{"compound": "tetragonal WCaO4", "system": "under biaxial strain of -2% in the (001) plane", "lab value": "unstrained WCaO4 (I41/a): volume 13.02 Å³/atom (298 K, diffraction)", "method": "DFT-PBE", "volume [Å³ per atom]": 13.1}
{"compound": "Re2SSe3", "space_group": "#187", "method": "DFT-PBE", "remark": "doubtful: it includes the strain energy of another functional's geometry", "formation energy [eV per atom]": -0.07}
{"compound": "GaInSb2", "space_group": "#156", "system": "uniaxial [11-20] strain of -3%", "method": "DFT-PBEsol", "mean transverse strain [%]": 0.754}
{"compound": "Pt2Ni2SiGe3", "space_group": "Pm", "method": "PET-OMat-S (machine-learned potential)", "bulk modulus [GPa]": 141}
{"compound": "SnInLa4Si4", "space_group": "#83", "system": "P = 1.5 GPa", "method": "DFT-r2SCAN", "volume [Å³ per atom]": 25.0}
{"compound": "PtCo2Fe3", "space_group": "#74", "system": "under biaxial strain of -0.5% in the (001) plane", "method": "DFT-PBE", "magnetic moment [μB per atom]": 2.03}
{"compound": "Mn2Co2N", "space_group": "P4/mmm", "system": "-1% biaxial strain in the (110) plane", "method": "WC", "magnetic moment [μB per atom]": 1.11}
{"compound": "SnMoN2", "space_group": "#166", "system": "P = 7.5 GPa", "method": "DFT-HSE06", "calculated band gap [eV]": 0.00}
{"compound": "MgTe", "space_group": "#225", "lab value": "MgTe (P63mc): volume 33.00 Å³/atom (diffraction)", "method": "DFT-PBE", "volume [Å³ per atom]": 26.6}
{"compound": "FeTaO4", "space_group": "F222", "method": "DFT-PBEsol", "longest distance from Fe to its first shell of neighbours [Å]": 2.111}
{"compound": "Cs2S3", "space_group": "Cmc21", "lab value": "a = 7.712, b = 10.939, c = 8.111 Å (diffraction, on the paper's own axes), density 3.47 g/cm³", "method": "DFT-PBEsol", "lattice constant a [Å]": 7.571, "lattice constant b [Å]": 10.99, "lattice constant c [Å]": 7.953, "density [g/cm³]": 3.633, "mean distance to the nearest neighbour [Å]": 2.608}
{"compound": "PbSi5N8", "space_group": "#6", "method": "GFN1-xTB (tight binding)", "shear modulus (Hill average) [GPa]": 62.60, "Young's modulus (Hill average) [GPa]": 164.2, "Poisson's ratio (Hill average)": 0.311, "longitudinal speed of sound in a polycrystal [km/s]": 7.191, "transverse speed of sound in a polycrystal [km/s]": 3.765}